formula, space group, method, average volume per atom [A^3/atom], experiment
AuZn3, "Pm-3m, No. 221", PET-OMat-S (machine-learned potential), 16, AuZn3 (Pm-3n): volume 15.43 Å³/atom (diffraction)
V4PtZn, "P4/mmm, No. 123", hybrid DFT (HSE06), 14, -
Eu2Pd3, "Immm, No. 71", hybrid DFT (HSE06), 23, -
Cs3PS4, "I-43m, No. 217", DFT-PBEsol, 34, -